Formula  Symmetry  Case  Functional  Remark  Result  experiment
delta-TiN  -  +1.5% (110) biaxial strain  DFT (PBEsol)  -  density of electronic states g(E) within roughly 0.2 eV on either side of the Fermi level 0.402 states/eV per atom; average band velocity magnitude at EF 7.292 10⁵ m/s  -
monoclinic NaLiTaNbO6  C2, #5  -1% [001] uniaxial strain  HSE06@PBE  -  computed minimum direct band gap 5.934 eV  -
rutile (TiO2)  -  -1.5% (001) biaxial strain  SevenNet-l3i5 (machine-learned potential)  -  E_strained − E_unstrained 4.924 meV atom⁻¹; mean in-plane stress σ∥ (positive = tensile) -4.997 GPa  -
rhombohedral Si2CGe  R3m, #160  -1% (0001) biaxial strain  DFT (PBE)  -  unit cell dimension a 3.424 Å; unit-cell parameter c 17.99 Å; calculated density 3.842 g/cm³; ⟨dNN⟩ 2.041 Å; shortest C–neighbor distance in the first coordination shell 1.913 Å; longest C–X distance (X = first-shell neighbor) 2.048 Å  -
orthorhombic Cs2MnSnTe4  Fddd, #70  +1.2% [010] uniaxial strain  DFT (PBE)  -  cell volume per atom 44 Å³/atom  unstrained Cs2MnSnTe4 (Fddd): volume = 41.67 Å³/atom (diffraction)
orthorhombic CaMgCuO3  Imm2, #44  at a pressure of 4 GPa  DFT (PBEsol)  -  longest Cu–X distance (X = first-shell neighbor) 1.943 Å; volumetric strain -2.974 %  -
MnPt  P4/mmm  -  DFT (PBE)  doubtful: the run may have ended in a false, metastable or unconverged electronic or spin state  cell volume per atom 15 Å³/atom  volume = 13.79 Å³/atom (diffraction)
rhombohedral Li2TaSbO6  R3, #146  -  DFT-LDA  -  elastic Debye temperature θD 607.6 K  -
rhombohedral SrCu2Ga  R-3m, #166  -0.5% [0001] uniaxial strain  r2SCAN meta-GGA  -  density of electronic states g(E) within roughly 0.2 eV on either side of the Fermi level 0.449 states/eV per atom; average band velocity magnitude at EF 6.522 10⁵ m/s; E_strained − E_unstrained 0.320 meV atom⁻¹; σ (uniaxial, tension positive) -0.469 GPa  -
trigonal CsVMo2O8  P-3m1, #164  -  PW91  -  net magnetization 0.2 μB per atom  -
Ba2HfPbO6  P4/mmm  at 8 GPa  LAK  -  computed band-gap energy 1.4 eV  -
PdNiSn2  P21/m  -  DFT (PBEsol)  -  density of electronic states g(E) within roughly 0.2 eV on either side of the Fermi level 0.353 states/eV per atom  -
LiNbO3-type MgSiO3  -  +1.2% (0001) biaxial strain  RPBE  -  electron band mass 0.43 m_e  -
monoclinic HfO2  -  -  MACE-MPA-0 (machine-learned potential)  -  cell volume per atom 12 Å³/atom  volume = 11.53 Å³/atom (diffraction)
NaBiS2  P4/mmm  at 4 GPa  r2SCAN meta-GGA  -  computed band-gap energy 0.0 eV  NaBiS2 (alloy, Fm-3m): band gap = 1.4 eV (nanostructure, optical absorption)
trigonal ZrWN2  P3m1, #156  -  SevenNet-0 (machine-learned potential)  -  GH 98.33 GPa; polycrystalline Young's modulus (Hill) 267.5 GPa; elastic stiffness coefficient c11 428.1 GPa; elastic stiffness coefficient c12 241.8 GPa; elastic stiffness coefficient c13 224.3 GPa; elastic stiffness coefficient c33 680.5 GPa  -
cubic CaMgPt6O8  Pm-3, #200  +3% (110) biaxial strain  DFT (PBE)  -  E_strained − E_unstrained 11.26 meV atom⁻¹; mean in-plane stress σ∥ (positive = tensile) 5.138 GPa  -
hexagonal Li8CoO6  P6_3cm, #185  +1% [0001] uniaxial strain  DFT (PBE)  -  unit cell dimension a 5.475 Å; unit-cell parameter c 11.01 Å; calculated density 2.446 g/cm³; ⟨dNN⟩ 1.903 Å; shortest O–neighbor distance in the first coordination shell 1.747 Å; longest O–X distance (X = first-shell neighbor) 2.152 Å  -
rock-salt CdTe  -  -  SCAN  -  cell volume per atom 28 Å³/atom  CdTe (F-43m): volume = 34.01 Å³/atom (diffraction)
hexagonal MgO  P6_3/mmc, #194  -  PET-OMat-S (machine-learned potential)  doubtful: it relaxed to a cell whose proportions differ from the given one's by over 8%  cell volume per atom 20 Å³/atom  MgO (Fm-3m): volume = 9.35 Å³/atom (300 K, diffraction)
tetragonal CoFePt3Ni3  P-4m2, #115  -  DFT (PBE)  -  unit cell dimension a 3.712 Å; unit-cell parameter c 7.537 Å; calculated density 14.01 g/cm³; ⟨dNN⟩ 2.601 Å  -
Ag3Sb  Pm-3m  -  DFT (PBE)  -  density of electronic states g(E) within roughly 0.2 eV on either side of the Fermi level 0.295 states/eV per atom; average band velocity magnitude at EF 10.64 10⁵ m/s  -
monoclinic InGa5Al2As8  Cm, #8  -  PBE+D3(BJ)  doubtful: it includes the strain energy of another functional's geometry  enthalpy of formation -0.3 eV per atom  -
La2PbSnO6  R-3  +1% biaxial strain in the (0001) plane  MACE-MPA-0+D3(BJ) (machine-learned potential)  -  E_strained − E_unstrained 2.491 meV atom⁻¹; mean in-plane stress σ∥ (positive = tensile) 2.435 GPa  -